Q: What does LDA give for cubic HfO₂ (space group Fm-3m)?
A: The average volume per atom is 10.4 Å^3/atom.
When it is measured, the volume is 11.15 Å³/atom (diffraction).